Crystal  Space group  Case  Functional  Remark  Result  lab value
WVS3Se  P3m1, trigonal  (0001) plane strained biaxially by +1%  r2SCAN-L  -  net moment 0.2 μB/atom  -
Al2S2ClBr  Cm  -  HSE06+D3  -  volume 27 Å³/atom  -
InGa2AsSb2  P3m1, trigonal  (10-10) plane strained biaxially by -3%  HISS  -  volume 27 Å³/atom  -
BiSBr  P2_1/m, monoclinic  -  LDA  without LO-TO splitting  top optical phonon 259 cm-1  BiSBr (Pnma): highest zone-centre phonon = 286.7 cm⁻¹ (Raman spectroscopy)
PbMg2CdZn2Se6  Cm, monoclinic  -  HLE16  -  mean electron mass 0.39 m_e  -
MgZn4Se4Te  Imm2  -  PBEsol  -  transverse speed of sound in a polycrystal 2.137 km/s; elastic Debye temperature 246.5 K  -
Hf3TaS6Se2  C2/m  -  MN12-SX  -  calculated band gap 0.0 eV  -
KLiGeCl6  F-43m  -  r²SCAN  -  volume 25 Å³/atom  -